Computed values

trigonal Mg2SSe (P3m1) / r²SCAN / atomic volume: 24 A^3/atom
tetragonal CsNaPdI2Br4 (I-4m2) / PET-OMAD-S+D3(BJ) (machine-learned potential) / atomic volume: 30 A^3/atom
hexagonal TiSiC2 (P63mc), at 8 GPa / GGA-PBE / atomic volume: 11 A^3/atom
trigonal Ag2CuIn (P3m1) / r²SCAN / atomic volume: 18 A^3/atom
orthorhombic Hf2Zr2CN3 (Imm2), +1% biaxial strain in the (010) plane / GGA-PBEsol / atomic volume: 12 A^3/atom
hexagonal titanium(II) sulfide (P63/mmc), -0.5% uniaxial strain along [0001] / PET-OMAD-S (machine-learned potential) / atomic volume: 14 A^3/atom; vs expt.: unstrained TiS (P63/mmc): volume = 15.18 Å³/atom (diffraction)
BCT-zinc(II) oxide / GGA-PBE / atomic volume: 13 A^3/atom; vs expt.: ZnO (P63mc): volume = 11.90 Å³/atom (293 K, diffraction)
hexagonal Tm2CoGa3 (P63/mmc) / GGA-PBE / atomic volume: 18 A^3/atom